Task: estimate the PBE+D3(BJ) result for ZrTiS2Se2 [P3m1] (remark: without LO-TO splitting).
Answer: highest optical phonon frequency at Γ 343 cm⁻¹

Task: estimate the GGA-PBE result for IrCu2 [P-3m1, no. 164] ((0001) biaxial strain, ε = -1.5%).
Answer: N(E) within ~0.2 eV of EF 0.654 states/eV per atom, E(ε) − E(0) 8.832 meV atom⁻¹ and average in-plane normal stress (+ tensile, − compressive) -7.246 GPa

Task: estimate the GGA-PBEsol result for Ga7AlN8 [P-4m2, no. 115].
Answer: computed electronic band gap 1.91 eV

Task: estimate the rVV10 result for Ni11Ge2Te4 [P4mm] (at 8 GPa).
Answer: N(E) within ~0.4 eV of EF 0.663 states/eV per atom

Task: estimate the PBE+D3(BJ) result for HfSnS4 [C2/m, no. 12] (constrained to the TiSnS4 lattice).
Answer: computed electronic band gap 0.00 eV

Q: What does LDA give for Hg4SSe2Te [Cm, no. 8]?
A: The average volume per atom is 28.6 Å³/atom.

Task: estimate the LDA result for SnGe [P6_3mc, no. 186] (-0.8% [11-20] uniaxial strain).
Answer: lowest optical-branch frequency at the BZ center (negative for an imaginary mode) 39.40 cm⁻¹

Q: What does MACE-MPA-0 (machine-learned potential) give for TiAl3O6 [R3, no. 146]?
A: The elastic constant C44 is 99.56 GPa.

Task: estimate the GGA-PBEsol result for NdBC [I4mm] (on the lattice of LaBC).
Answer: magnetic moment 0.99 Bohr magnetons per atom

Task: estimate the PBE+D3(BJ) result for SnSSe [P6_3mc, no. 186] (remark: without LO-TO splitting).
Answer: highest optical phonon frequency at Γ 316 cm⁻¹

Q: What does LDA give for NiCoC2O6 [R-3]?
A: The computed electronic band gap is 0.00 eV.

Q: What does SevenNet-0 (machine-learned potential) give for HfRuN2 [P-3m1, no. 164]?
A: The formation energy is -0.55 eV per atom.

Q: What does LDA give for bcc Ta (remark: doubtful)?
A: The bulk modulus K is 217 GPa.
Measurements on it find a bulk modulus of 200 GPa (bcc).

Q: What does MACE-MPA-0 (machine-learned potential) give for TiTaSi2 [P-6m2, no. 187] (+1.2% [001] uniaxial strain)?
A: The lowest optical-branch frequency at the BZ center (negative for an imaginary mode) is 111.7 cm⁻¹.

Task: estimate the SevenNet-l3i5 (machine-learned potential) result for CoNiGeSi [Pmm2, no. 25] (-1.5% [100] uniaxial strain).
Answer: E(ε) − E(0) 0.484 meV atom⁻¹ and σ_uniaxial (tensile > 0) -0.905 GPa

Q: What does LAK give for B1 InN?
A: The average volume per atom is 13.0 Å³/atom.
In experiments on InN (P63mc), the volume is 15.39 Å³/atom (diffraction).

Task: estimate the PET-OMat-S (machine-learned potential) result for KHg4As3 [P4/mmm, no. 123] (remark: doubtful: it relaxed to a cell whose proportions differ from the given one's by over 8%).
Answer: bulk modulus K 34 GPa

Q: What does r2SCAN+rVV10 give for Hf3NbS8 [P2/m, no. 10] (+3% [010] uniaxial strain) (remark: doubtful)?
A: The N(E) within ~0.4 eV of EF is 0.255 states/eV per atom.

Q: What does r²SCAN give for KAg7Mn2O6 [C2/m]?
A: The largest atomic spin magnetic moment is 3.590 Bohr magnetons.

Task: estimate the rev-vdW-DF2 result for Ga2SbF [P-6m2].
Answer: N(E) within ~0.2 eV of EF 0.213 states/eV per atom

Q: What does GGA-PBE give for V2H [C2/m]?
A: The shortest H nearest-neighbour distance is 1.799 Å and the maximum first-shell bond length around hydrogen is 1.799 Å.

Task: estimate the r2SCAN+D3(BJ) result for a free-standing 2D crystal of Zn2NBr (biaxially strained in plane by +2%) (remark: doubtful).
Answer: EA 3.64 eV

Q: What does PET-OMAD-S (machine-learned potential) give for YScAlN3 [Cm, no. 8]?
A: The lowest optical-branch frequency at the BZ center (negative for an imaginary mode) is 101.1 cm⁻¹.

Task: estimate the GGA-PBE result for a free-standing 2D crystal of MoSe2 (biaxially strained in plane by +1%) (remark: without LO-TO splitting).
Answer: highest optical phonon frequency at Γ 341 cm⁻¹

Q: What does r2SCAN+D3(BJ)-ATM give for NbW3S6Se2 [P3m1] (remark: doubtful: it includes the strain energy of another functional's geometry)?
A: The formation energy is -0.95 eV per atom.

Q: What does LDA give for rock salt YbS (remark: without LO-TO splitting)?
A: The highest optical phonon frequency at Γ is 256 cm⁻¹.
Experimentally, it has a zone-centre TO phonon of 195 cm⁻¹ (300 K).

Task: estimate the MACE-MPA-0 (machine-learned potential) result for GeSe2O6 [P2_1/c, no. 14].
Answer: average volume per atom 14.9 Å³/atom

Task: estimate the GGA-PBE result for Pb2ZrTiO6 [P4/mmm] (at 5 GPa, started as Cmmm).
Answer: enthalpy difference with respect to the P4/mmm structure 0.000 meV atom⁻¹

Q: What does PET-OMAD-S (machine-learned potential) give for HfMoN2 [P-6m2, no. 187] ((0001) biaxial strain, ε = -4.5%) (remark: without LO-TO splitting)?
A: The highest optical phonon frequency at Γ is 722 cm⁻¹.

Task: estimate the GGA-PBEsol result for Sr2VNbO6 [P4/mmm, no. 123] (remark: doubtful: it includes the strain energy of another functional's geometry).
Answer: formation energy -2.92 eV per atom

Task: estimate the PET-OMAD-S (machine-learned potential) result for a free-standing 2D crystal of NbO2 (εxx = +1.6%, other strain components zero, x ∥ shortest lattice vector).
Answer: E(ε) − E(0) 3.262 meV atom⁻¹ and 2D uniaxial stress σ (positive in tension) 2.630 N/m

Q: What does PBE+D3(BJ) give for WMoS2Te2 [P-6m2, no. 187] ((0001) biaxial strain, ε = +1.5%)?
A: The E(ε) − E(0) is 6.039 meV atom⁻¹ and the average in-plane normal stress (+ tensile, − compressive) is 3.024 GPa.